Calculated properties

| crystal | symmetry | system | experimental value | functional | remark | result |
|---|---|---|---|---|---|---|
| SrEu₃Mg₄Bi₈ | Amm2 | - | - | HSEsol | - | largest spin moment on one atom 6.995 μB |
| SrSnS₂ | Pmn2₁ | - | - | SevenNet-l3i5 (machine-learned potential) | - | bulk modulus 42 GPa |
| Rh₃Al₄(0001) surface | R3̄m | film 13.4 angstroms in thickness | - | vdW-DF3-opt1 | - | work function 4.5 eV |
| V₅Cr₄Ni | P4/mmm | - | - | HSE06 | - | density of states within about 0.2 eV of the Fermi level 0.582 states/eV per atom |
| Co2Os2Ga | Cm | - | - | r2SCAN | - | density of states within about 0.4 eV of the Fermi level 1.044 states/eV per atom; energy of mixing from Os4Ga and Co4Ga in the I4/m structure 94.95 meV/atom |
| Rh3CoRu4 | P2/m | - | - | SevenNet-0 (machine-learned potential) | - | shear modulus (Hill average) 48.30 GPa; Young's modulus (Hill average) 136.5 GPa; highest zone-centre vibration of the computed cell 225.3 cm⁻¹; energy of mixing from Rh3Co5 and Rh3Ru5 in the P2/m structure 29.91 meV/atom; Poisson's ratio (Hill average) 0.413; longitudinal speed of sound in a polycrystal 5.273 km/s |
| WMo₂Se₆ | - | two-dimensional (2D) nanosheet | - | AM05 | - | ionization energy 5.4 eV |
| Y₄Po₃Te | Pm3̄m | - | - | PBEsol | - | volume 30 Å³/atom |
| CuZnCr₄S₈ | F222 | neutral antisite Cu on the S sublattice (next to 3 Cr and 1 Cu), 28-atom supercell | - | PBEsol | - | mean outward shift of the defect site's first shell of neighbours 0.138 Å; largest shift of a host atom 0.428 Å |
| MgLa₂Y(100) surface | I4̄m2 | film 9.9 angstroms in thickness | - | HSE06 | - | density of states within about 0.2 eV of the Fermi level 1.154 states/eV per atom |
| HfSeTe | - | neutral Hf vacancy (next to 3 Se and 3 Te) in a sheet, 27-atom cell | - | TASK | doubtful | work function 5.6 eV |
| TiAg₂ | P6/mmm | Cd-for-Ag substitution, 1 out of 18 | - | AM05 | - | density of states within about 0.4 eV of the Fermi level 0.783 states/eV per atom |
| Ta₄CoNi | Cmme | - | - | PBEsol | - | calculated band gap 0.0 eV |
| Sb₂SSeTe | - | two-dimensional (2D) nanosheet | - | SCAN+rVV10 | doubtful | electron affinity 5.0 eV |
| Mg₂ZnO₃ | - | (001) slab, thickness ≈ 13 Å, indexed as {100} in the underlying cubic cell | - | HSE06 | - | calculated band gap 3.1 eV |
| Sr2Cu2ZnO2S2 | I4/mmm | (100) surface, 7.9 Å film | bulk Sr2Cu2ZnO2S2 (I4/mmm): band gap 2.5 eV | vdW-DF-cx | - | calculated band gap 1.1 eV |
| Ba₃MgFe₂O₉ | P3̄m1 | neutral vacant Fe site, 30-atom supercell, elemental reference states | - | r2SCAN+rVV10 | - | defect formation energy 9.2 eV |
| Ru₇Ir₃ | P6̄m2 | - | - | PBEsol | - | density of states within about 0.4 eV of the Fermi level 0.865 states/eV per atom |
| Hf₂TiZrO₈ | I4̄ | neutral antisite Zr on the Hf sublattice (8-fold site), 48-atom supercell | - | B3LYP | - | calculated widest gap near the Fermi level 5.316 eV; calculated gap between filled and empty levels 5.316 eV |
| LiLa₂RuO₆ | C2/m | - | - | r2SCAN | not the ground state | calculated widest gap near the Fermi level 0.966 eV; calculated gap between filled and empty levels 0.966 eV |
| Ga₃NP₂(100) surface | I4̄m2 | film 7.3 angstroms in thickness | - | SCAN+rVV10 | - | electron affinity 4.5 eV |
| Y₂ScInN₄ | Cmmm | neutral vacant N site (next to 1 In, 1 Sc and 4 Y), 32-atom supercell | - | WC | - | calculated widest gap near the Fermi level 0.416 eV; calculated gap between filled and empty levels 0.000 eV |
| ScZr₃O | R3̄m | W-for-Zr substitution, 1 out of 21 | - | optPBE-vdW | doubtful: it includes the strain energy of another functional's geometry | substitution energy 1.9 eV |
| Fr₂HgF₂Cl₂(100) surface | I4/mmm | film 9.9 angstroms in thickness | - | HISS | - | calculated smallest direct gap 4.978 eV |